{"formula": "Ti3Mg5 intermetallic", "sg": "Pmmm, #47", "xc": "DFT-r2SCAN", "magnetization M [μB per atom]": 0.42}
{"formula": "Mn6ZnSn intermetallic", "sg": "Pm, #6", "case": "P = 2 GPa", "xc": "DFT-PBEsol", "magnetization M [μB per atom]": 0.02}
{"formula": "hafnium niobium chromium nitride (HfNb2Cr2N5)", "sg": "Imm2, #44", "xc": "DFT-HSE06", "magnetization M [μB per atom]": 0.41}
{"formula": "V2MnS2Se2", "sg": "C2/m, #12", "case": "parallel magnetic moments", "xc": "DFT-PBEsol", "magnetization M [μB per atom]": 0.36}
{"formula": "cesium nickel rhodium chloride (CsNiRhCl6)", "sg": "P-31m, #162", "xc": "DFT-PBEsol", "magnetization M [μB per atom]": 0.19}
{"formula": "lithium osmium bromide (LiOsBr6)", "sg": "R-3m, #166", "case": "P = 1 GPa", "xc": "DFT (LDA)", "magnetization M [μB per atom]": 0.17}
{"formula": "rubidium iron fluoride (RbFeF6)", "sg": "R-3m, #166", "case": "constrained to the RbRuF6 lattice", "xc": "PBEsol+U+SOC", "magnetization M [μB per atom]": 0.37}
{"formula": "CrHf2NbN4", "sg": "C2/m", "xc": "BLYP", "magnetization M [μB per atom]": 0.26}
{"formula": "B20 manganese monogermanide", "case": "uniaxial strain ε = -3% along [001]", "xc": "DFT-HSE06", "magnetization M [μB per atom]": 1.31, "expt.": "unstrained MnGe (cubic B20 (FeSi type), P213): saturation moment per atom 1 μB (ceramic, high-field magnetisation)"}
{"formula": "WCoFe6 intermetallic", "sg": "Fmmm, #69", "xc": "DFT (LDA)", "magnetization M [μB per atom]": 0.00}
{"formula": "lead ruthenium tantalum oxide (Pb2RuTaO6)", "sg": "P4/mmm, #123", "xc": "TM", "magnetization M [μB per atom]": 0.10}
{"formula": "Ba5Mn5O13", "sg": "P4/m", "xc": "v2-sregTM", "magnetization M [μB per atom]": 0.83}